Calculated properties

Hg1 Mg2 S4 Zn1 (R3m) by PBEsol → Debye temperature ΘD from the average sound velocity 258.5 K
Al1 In2 Sb3 (I-4m2) by PBEsol → Debye temperature ΘD from the average sound velocity 217.3 K
Au1 I2 Na3 (I4/mmm) by HISS+SOC → Debye temperature ΘD from the average sound velocity 145.7 K
Cr6 N2 Pd1 Pt1 (Fm-3m) by MACE-MPA-0 (machine-learned potential) → Debye temperature ΘD from the average sound velocity 442.7 K
Au1 Ti2 (I4/mmm) by LDA → Debye temperature ΘD from the average sound velocity 305.9 K
Al1 Mo2 W1 (P4/mmm) by LDA → Debye temperature ΘD from the average sound velocity 353.8 K
Be2 P4 Si1 Sn1 (I-4) by PBEsol → Debye temperature ΘD from the average sound velocity 527.4 K
monoclinic hafnium(IV) oxide by r²SCAN → Debye temperature ΘD from the average sound velocity 477.5 K; vs experiment: Debye temperature = 484 K (polycrystal, from elastic constants, from sonic-resonance elastic moduli)
Cd1 Ni2 Zr1 (P4/mmm) by PBEsol → Debye temperature ΘD from the average sound velocity 309.7 K
K6Au4BrCl (I4/mmm) by BEEF-vdW → Debye temperature ΘD from the average sound velocity 136.2 K
Ac1 K2 S4 Sb1 (P2/m) by PBEsol → Debye temperature ΘD from the average sound velocity 255.0 K
KY2NbO6 (C2/m) by PBEsol → Debye temperature ΘD from the average sound velocity 463.4 K
Ba6MgZnS8 (R32) by PBEsol → Debye temperature ΘD from the average sound velocity 257.3 K
Ag1 Zn2 (P-3m1) by PBEsol → Debye temperature ΘD from the average sound velocity 240.8 K
ordered AlAs0.8Sb0.2 (I-4m2) by PBEsol → Debye temperature ΘD from the average sound velocity 355.0 K
Ir1 Rb1 S2 (R3m) by PBEsol → Debye temperature ΘD from the average sound velocity 295.5 K
Rb2MgGeO4 (I-4) by PBEsol → Debye temperature ΘD from the average sound velocity 314.6 K
N4 Ta1 Ti1 Zr2 (Pmm2) by PBEsol → Debye temperature ΘD from the average sound velocity 625.8 K
K2Sn2Se5O (P1) by PBEsol (remark: doubtful: it relaxed to a cell whose proportions differ from the given one's by over 8%) → Debye temperature ΘD from the average sound velocity 138.4 K
As1 In3 P1 Sb1 (Cm) by PBEsol → Debye temperature ΘD from the average sound velocity 235.2 K
Ag1 Be1 Cu1 Sn1 Te4 (I-4) by PBEsol → Debye temperature ΘD from the average sound velocity 207.5 K
Be1 Cd1 O4 Zn2 (I-42m) by PBEsol → Debye temperature ΘD from the average sound velocity 429.1 K
K1 O2 Rh1 (R3m) by PBEsol → Debye temperature ΘD from the average sound velocity 455.1 K
Be1 Cu2 I4 (I-42m) by GFN1-xTB (tight binding) → Debye temperature ΘD from the average sound velocity 179.1 K